DFT results

formula	space group	system	theory	volume [Å³/atom]	expt.
Ti2Se3	R-3c, rhombohedral	-	HISS	20.9	-
NaAsH2	Cm, monoclinic	-	DFT (r2SCAN)	16.6	-
CsYSTe	R3m, rhombohedral	-	LAK	35.1	-
ordered NiGa0.5Al0.5	P4/mmm, tetragonal	-	DFT-PBEsol	11.8	-
In3Al2PAs4	R3m	-	PET-MAD-S 1.6 (machine-learned potential)	25.6	-
BaCaMg	I4mm, tetragonal	-	r2SCAN+D3(BJ)-ATM	41.3	-
ZrAgGa	Amm2, orthorhombic	-	SevenNet-l3i5 (machine-learned potential)	18.7	-
rock-salt YN	Fm-3m	-	HSE12	14.5	volume 14.50 Å³/atom (diffraction)
In4GaP4Sb	Imm2	at 6 GPa	DFT (r2SCAN)	24.3	-
Nb2SiC	P6_3/mmc, hexagonal	-	PET-OMAD-S (machine-learned potential)	13.7	-
MgCdPbZnSe4	I-4, tetragonal	+1% uniaxial strain along [110]	PET-OMAD-S (machine-learned potential)	28.3	-
HfSc3Ta4Ga4	I4mm, tetragonal	-3% uniaxial strain along [100]	SevenNet-0 (machine-learned potential)	19.3	-
Ca2NbO3	C2/m, monoclinic	-	hybrid DFT (HSE06)	12.2	-
NaGaGeSeS3	P1, triclinic	-	B3LYP	26.8	-
CaCuAl	P-6m2	-	DFT (LDA)	19.9	-
PtPd2Mg	P4/mmm, tetragonal	-	DFT (r2SCAN)	15.2	-